zincblende ZnO was studied in PET-OMat-S (machine-learned potential), where its V/N equals 12.4 Å3/atom. Experiment gives ZnO (P63mc) a volume of 11.90 Å³/atom (298 K, diffraction).
hexagonal close-packed Ti ((0001) biaxial strain, ε = +1.6%) was studied in r²SCAN, where its V/N equals 17.6 Å3/atom. When unstrained Ti (P63/mmc) is measured, the volume is 17.66 Å³/atom (diffraction).